TPSS run on orthorhombic HfO₂ (hafnium dioxide) (Pca2₁), at 10 GPa finished: theoretical band gap = 4.72 eV [measured: HfO2 (phase not stated): band gap = 5.6 eV (approximate, gate dielectric)]
GGA-PBE run on Y2ScInN4 (R3m), -3% biaxial strain in the (0001) plane finished: theoretical band gap = 0.60 eV
GGA-PBEsol run on tetragonal ThGeSe (I4/mmm), +1.2% uniaxial strain along [100] finished: theoretical band gap = 0.00 eV
GW (G0W0@PBE) run on NaCl-type lithium bromide finished: theoretical band gap = 7.44 eV [measured: band gap = 7.6 eV (rock salt, mostly low-temperature values)]
LDA run on Mo2NiCo (P3m1) finished: theoretical band gap = 0.00 eV
LDA run on LaSb5O12 (R-3m), +1.5% biaxial strain in the (0001) plane, other dimensions held finished: theoretical band gap = 2.83 eV
GGA-PBE run on AlAs (P63mc), on the lattice of AlP finished: theoretical band gap = 1.69 eV [measured: unstrained AlAs (F-43m): band gap = 2.16 eV]
rev-vdW-DF2 run on rhombohedral AlBN₂ (R3m), on the lattice of SbBN2 finished: theoretical band gap = 2.66 eV
GGA-PBEsol run on GaTe (gallium(II) telluride), 2D form finished: theoretical band gap = 1.54 eV
PBE+rVV10L+U run on orthorhombic ordered NaCl₀.₆Br₀.₄ (Immm) finished: theoretical band gap = 4.26 eV
LDA run on In2PSb (P-4m2), P-4m2 order with 67% unlike pairs finished: theoretical band gap = 0.00 eV
GGA-PBEsol run on monoclinic PbS₂O₅ (P2₁/c), +3% biaxial strain in the (001) plane finished: theoretical band gap = 3.62 eV
PBE0@PBE run on trigonal ordered In₀.₅Ga₀.₅N (P3m1), -3% uniaxial strain along [11-20], other dimensions held finished: theoretical band gap = 1.98 eV [measured: In0.5Ga0.5N (alloy, wurtzite, P63mc): band gap = 1.75 eV (film, 295 K, optical absorption)]
GGA-PBE run on orthorhombic SnHf₂SiO₈ (Imm2) finished: theoretical band gap = 2.62 eV
HSEsol run on trigonal ordered Cd₀.₃₇₅Zn₀.₆₂₅S (P3m1), +2% uniaxial strain along [1-100] finished: theoretical band gap = 2.18 eV
PBE0@PBE run on monoclinic MgCd₃Zn₃O₇ (Cm) finished: theoretical band gap = 2.43 eV